DFT results

BaO3 [Aea2], at 2.5 GPa
functional: PBE0+SOC
computed band gap: 5.50 eV

Ge2MoSiO6 [R3]
functional: r²SCAN
computed band gap: 0.00 eV

Ba2GeSe4 [P21/m]
functional: HSE06
computed band gap: 2.45 eV

Ga3BN2P2 [P3m1]
functional: AM05
computed band gap: 0.00 eV

Ra2ZrSnO6 [Fm-3m], +2% equibiaxial strain in (001), other strain components zero
functional: HSE06
computed band gap: 4.99 eV

cubic dicalcium silicide
functional: HISS
computed band gap: 1.19 eV
expt.: Ca2Si (Pnma): band gap 0.9 eV (298 K, from conductivity slope or optical absorption edge, not stated which)

Bi4O7 [P-1], +3% equibiaxial strain in (100), other strain components zero
functional: r²SCAN
computed band gap: 1.57 eV
expt.: unstrained Bi4O7 (P-1): band gap 1.89 eV (optical gap quoted from earlier work)

CaIrSn [P4/nmm]
functional: r2SCAN+SOC
computed band gap: 0.00 eV